hexagonal AgRbTe (space group P6$_{3}$/mmc), at the lattice parameters of CsAgTe by r2SCANh → computed smallest direct gap 1.148 eV
orthorhombic ordered Sc$_{0.5}$In$_{0.5}$N (space group Pmmn), -3% uniaxial strain parallel to [001] by r2SCAN → computed smallest direct gap 2.687 eV
orthorhombic ordered Ga$_{0.5}$Al$_{0.5}$BP$_{2}$ (space group Amm2) by r2SCAN → computed smallest direct gap 1.004 eV
rhombohedral ordered Ba$_{0.5}$Sr$_{0.5}$SeO$_{3}$ (space group R-3) by HISS → computed smallest direct gap 6.795 eV, directionally averaged hole effective mass (harmonic mean) 1.873 mₑ, Hill shear modulus 21.26 GPa, polycrystalline Young's modulus (Hill) 55.87 GPa, elastic modulus C$_{11}$ 105.2 GPa, elastic modulus C$_{12}$ 46.39 GPa
monoclinic ordered Hf$_{0.5}$Zr$_{0.5}$O$_{2}$ (space group Pc), biaxially strained by -1% in the (001) plane by optB88-vdW → computed smallest direct gap 4.237 eV
monoclinic AgCuGeS$_{2}$Te (space group Cm), +3% (010) biaxial strain, out-of-plane dimension fixed by HSE06 → computed smallest direct gap 1.061 eV
Al2AsSb (space group P3m1) by WC → computed smallest direct gap 0.240 eV
2H-MoTe$_{2}$, +0.5% uniaxial strain parallel to [11-20] by HSE06 → computed smallest direct gap 1.395 eV [experiment: unstrained MoTe2 (P63/mmc): smallest direct gap = 1.03 eV (room-temperature photoluminescence)]
monoclinic FSeZn (space group C2), biaxially strained by +0.8% in the (001) plane by HSE06 → computed smallest direct gap 2.956 eV, total energy per atom referenced to zero strain 0.465 meV/atom, mean in-plane stress (negative in compression) 0.405 GPa
tetragonal Mg$_{4}$RbSb$_{3}$ (space group P4/mmm), under 2 GPa by LDA → computed smallest direct gap 0.921 eV
monoclinic ordered Mg$_{0.25}$Cd$_{0.25}$Hg$_{0.25}$Zn$_{0.25}$Te (space group Pm) by GW (G0W0@r2SCAN) → computed smallest direct gap 1.705 eV
monoclinic Ag$_{2}$Ga$_{2}$GeO$_{6}$ (space group C2/m), under 3 GPa by HSE06 → computed smallest direct gap 2.571 eV
monoclinic GaIn$_{4}$N$_{6}$Sc (space group C2/m) by RS-DDH → computed smallest direct gap 1.352 eV
monoclinic KLa$_{2}$NbO$_{6}$ (space group C2/m), biaxially strained by +1.5% in the (010) plane by PBEsol → computed smallest direct gap 3.741 eV
NaCl-type OSr by LDA → computed smallest direct gap 3.123 eV [experiment: smallest direct gap = 5.79 eV (NaCl structure, 2 K, at X)]
rutile GeO$_{2}$ (space group P4$_{2}$/mnm) by DSH → computed smallest direct gap 5.128 eV [experiment: band gap = 4.68 eV (rutile)]
cubic AlAuLiY (space group F-43m) by PBEsol → computed smallest direct gap 1.046 eV
rhombohedral AlInS$_{6}$Zn$_{3}$ (space group R3m) by GW (G0W0@HSE06) → computed smallest direct gap 0.999 eV
orthorhombic NO$_{4}$Rb$_{2}$Tl (space group Imm2) by PBEsol0 → computed smallest direct gap 5.169 eV
Cs4AuCuAs2 (space group C2/m), -0.75% uniaxial strain along [100] by r2SCAN → computed smallest direct gap 1.322 eV
monoclinic ordered Cd$_{0.25}$Zn$_{0.75}$Se$_{0.5}$S$_{0.25}$Te$_{0.25}$ (space group Cm) by HSE06 → computed smallest direct gap 1.790 eV
Cs2MgH4 (space group I4/mmm), +1.6% uniaxial strain along [100] by DD-RSH-CAM → computed smallest direct gap 5.417 eV
trigonal I$_{6}$MgRbSb (space group P312) by AM05 → computed smallest direct gap 2.559 eV
cubic NbRhSi (space group F-43m) by HSE06 → computed smallest direct gap 1.546 eV, directionally averaged hole effective mass (harmonic mean) 0.437 mₑ